TaSnS<sub>3</sub>Se [Pm, No. 6], two-dimensional (2D) nanosheet, layer number N = 1; PBE+D3(BJ); mean distance to the nearest neighbour: 2.492 Å; height between the outermost atoms: 3.002 Å; lattice constant a: 3.578 Å; lattice constant b: 6.537 Å
CuPt-ordered AlGaAs<sub>2</sub>(11-20) slab [R3m, No. 160], film 8.1 angstroms in thickness; WC; ionization energy: 5.14 eV
rock-salt LaSb [Fm-3m], (110) surface, 4.6 Å film; DFT-PBEsol; electron affinity: 3.18 eV
Cr<sub>6</sub>Cu<sub>2</sub>CN [Fm-3m, No. 225]; DFT-PBEsol (remark: doubtful: the average over energy may be far from the value at the Fermi level itself, and can even change the other way); density of states within about 0.4 eV of the Fermi level: 1.238 states/eV per atom
CdHgSeTe(11-20) slab [P3m1, No. 156], film 4.5 angstroms in thickness; HSEsol; electron affinity: 3.51 eV
C54 titanium disilicide; AM05; calculated band gap: 0.00 eV; vs expt.: band gap = 0 eV (a metal, no gap)
HfVSi [P4/nmm, No. 129], zirconium substitutional on hafnium, 12.5% Zr substitution; DFT (LDA); density of states within about 0.4 eV of the Fermi level: 0.497 states/eV per atom
barium monosilicide (BaSi) [Cmcm, No. 63], (100) facet, film 5.0 angstroms in thickness; PBE+D3 (remark: doubtful: it includes the strain energy of another functional's geometry); surface energy: 0.77 J/m²
SnSiGe<sub>2</sub> [R3m, No. 160], neutral germanium on the silicon site (site 2 of 2), supercell size: 32 atoms; DFT-PBE; density of states within about 0.4 eV of the Fermi level: 0.081 states/eV per atom
Ni<sub>3</sub>Pd<sub>5</sub>Ag<sub>2</sub>Cu<sub>2</sub>In<sub>4</sub> [Cm, No. 8]; SevenNet-0 (machine-learned potential); shear modulus (Hill average): 24.68 GPa; Young's modulus (Hill average): 69.58 GPa; highest zone-centre vibration of the computed cell: 194.7 cm⁻¹; energy of mixing from Ni4AgCuIn2 and Pd4AgCuIn2 in the Pm structure: 13.60 meV/atom
MgCdZnTe3 [P3m1], (11-20) surface, 9.1 Å film; PBEsol+D3 (remark: doubtful: it includes the strain energy of another functional's geometry); surface energy: 0.47 J/m²
TiAlO3 [R3c]; DFT-PBEsol; lattice constant a: 4.959 Å; lattice constant c: 13.33 Å